Calculated properties

Q: What does LDA give for an isolated sheet of Se4 Ti1 W1?
A: The ⟨d_NN⟩ is 2.506 Å, the separation of the outermost nuclei along the surface normal is 3.324 Å, the lattice parameter a is 3.292 Å, the b is 5.787 Å and the average of the 6 shortest interatomic distances from the Ti site is 2.526 Å.

Q: What does PBE give for Sn2 Ti2 Zn2 Zr1 (space group Fmmm, orthorhombic) (constrained to the ZrTi2Cd2Sn2 lattice)?
A: The electronic density of states near the Fermi level (within about 0.2 eV) is 0.821 states/eV per atom.

Task: estimate the PBE+D3(BJ) result for Hf3ZrSe6Te2 (space group Pm).
Answer: mean atomic volume 25.6 Å³ per atom

Q: What does PBE0@PBE give for MoOS (space group F-43m) (+1.8% shear strain between [001] and [110])?
A: The maximum local spin moment is 1.700 μ_B.

Experiment gives PdS2 (Pbca) a formation enthalpy of -78 kJ/mol (give or take 0.044, at 298 K).
Task: estimate the LDA result for PdS2 (space group P-3m1).
Answer: formation energy -0.40 eV per atom

Task: estimate the PBEsol result for Al1 O6 Ru1 Sb2 (space group C2/m, monoclinic).
Answer: mean atomic volume 11.6 Å³ per atom

Task: estimate the PBEsol result for barium monogermanide (BaGe) (space group Cmcm, orthorhombic) (constrained to the BaPb lattice).
Answer: ⟨d_NN⟩ 3.206 Å and average of the 2 shortest interatomic distances from the Ge site 2.846 Å

Task: estimate the PBEsol result for ordered Ge0.25Si0.75 (space group P2/m, monoclinic) (biaxial ε_∥ = -1.6%, (100) plane).
Answer: mean atomic volume 20.1 Å³ per atom

Q: What does PET-OMat-S (machine-learned potential) give for Al1 C3 Ti2 W2 (space group P3m1, trigonal) (biaxially strained by +1.5% in the (0001) plane, cell otherwise fixed)?
A: The total energy per atom referenced to zero strain is 8.408 meV/atom and the mean in-plane stress σ_∥ (positive = tensile) is 7.178 GPa.

Task: estimate the PBE result for As1 Bi4 (space group I4/mmm, tetragonal).
Answer: incompressibility 25 GPa

Q: What does GFN1-xTB (tight binding) give for WC-type vanadium carbide?
A: The ΔE relative to the B1 phase is 216.3 meV/atom.

In experiments on Co1 Fe1 (Pm-3m), the saturation moment per atom is 2.42 μB (ordered alloy).
Q: What does PBEsol give for Co1 Fe1 (space group Imma, orthorhombic)?
A: The total magnetic moment per atom is 2.17 μ_B/atom.

Task: estimate the PBE result for Se4 V1 W1 (space group Cmmm, orthorhombic).
Answer: total magnetic moment per atom 0.11 μ_B/atom

Experiment gives Ta2O5 (Pmmm) a volume of 12.73 Å³/atom (diffraction).
Task: estimate the BLYP result for tantalum pentoxide (Ta2O5) (space group Pmmn, orthorhombic).
Answer: mean atomic volume 14.5 Å³ per atom

Task: estimate the PBEsol result for TaVC2 (space group P4/mmm) (remark: without LO-TO splitting).
Answer: top zone-centre optical mode 698 cm^-1

Q: What does PBEsol give for Br2 H8 N4 Zn1 (space group C2/m, monoclinic) (biaxial ε_∥ = +1%, (001) plane)?
A: The reciprocal of the direction-averaged inverse hole effective mass is 1.664 m_e, the total energy per atom referenced to zero strain is 0.153 meV/atom and the mean in-plane stress σ_∥ (positive = tensile) is 0.493 GPa.

Task: estimate the PBEsol result for ordered In0.5Al0.5Sb (space group Cm, monoclinic) (uniaxial strain ε = -2% along [001]).
Answer: total energy per atom referenced to zero strain 2.168 meV/atom and uniaxial tensile stress (negative in compression) -1.068 GPa

Task: estimate the HSE06 result for O6 Sr2 Ti1 Zr1 (space group I4/m, tetragonal).
Answer: theoretical bandgap energy 4.13 eV

Q: What does LAK give for Pb1 Si1 Sn2 (space group P-4m2, tetragonal)?
A: The formation energy is 0.21 eV per atom.

Q: What does PBE+D4 give for rock-salt rubidium fluoride (space group Fm-3m, cubic) (biaxial ε_∥ = -2%, (110) plane)?
A: The CBM effective mass is 0.47 m_e.

Q: What does PET-OMAD-S (machine-learned potential) give for phenacite-type germanium nitride (biaxial ε_∥ = -0.5%, (0001) plane)?
A: The mean atomic volume is 12.3 Å³ per atom.

Task: estimate the PBEsol result for an isolated sheet of Fe1 P1 Te3 (uniaxial strain ε_yy = +1%, y in-plane and ⊥ shortest lattice vector).
Answer: VBM depth below vacuum 4.74 eV

As measured, HfSiO4 (I41/amd) has a formation enthalpy of -2050 kJ/mol (powder, 298 K, drop solution calorimetry).
Q: What does PW91 give for hafnium silicate (HfSiO4) (space group C2/m, monoclinic) (remark: doubtful: it includes the strain energy of another functional's geometry)?
A: The formation energy is -2.98 eV per atom.

Q: What does PBE give for zinc-blende silicon carbide?
A: The ΔE relative to P3m1 is -0.32 meV/atom.